Crystal  Space group  System  Functional  Remark  V/N [Å^3/atom]  expt.
S₂Se₂SrY₂  P2/m, monoclinic  periodic 3/3 multilayer  PET-MAD-S 1.6+D3(BJ) (machine-learned potential)  -  28  -
CrMoP₂  P-6m2, hexagonal  periodic 2/2 multilayer  HSE06  -  13  -
BaCuO₃Sr  Pmmm, orthorhombic  periodic 1/1 multilayer  MACE-MPA-0 (machine-learned potential)  -  16  -
BaGe₂NiRu  I-4m2, tetragonal  -  SevenNet-0 (machine-learned potential)  doubtful: it relaxed to a cell whose proportions differ from the given one's by over 8%  21  -
wurtzite GaP  -  -  HSE06  -  20  GaP (F-43m): volume 20.24 Å³/atom (diffraction)
PtRhV₁₀  Pmmm, orthorhombic  periodic 1/1 multilayer  HSE06  -  13  -
In₂NTi₂  R-3m, rhombohedral  -  PET-OMat-S (machine-learned potential)  -  17  -
NiPtSc₃Ti  Pmma, orthorhombic  periodic 2/2 multilayer  r2SCAN  -  18  -